First-principles data

| formula | symmetry | functional | mean atomic volume [A^3/atom] | experiment |
|---|---|---|---|---|
| moncheite (platinum ditelluride) | - | r2SCAN+SOC | 26.3 | volume = 24.43 Å³/atom (diffraction) |
| V3Cu5 | Amm2 | PET-OMat-S (machine-learned potential) | 12.5 | - |
| NaGaIn2Cl6 | #148 | r2SCAN+SOC | 26.0 | - |
| Pt3CuAl2 | P3m1 | r2SCAN+D3(BJ)-ATM | 14.5 | - |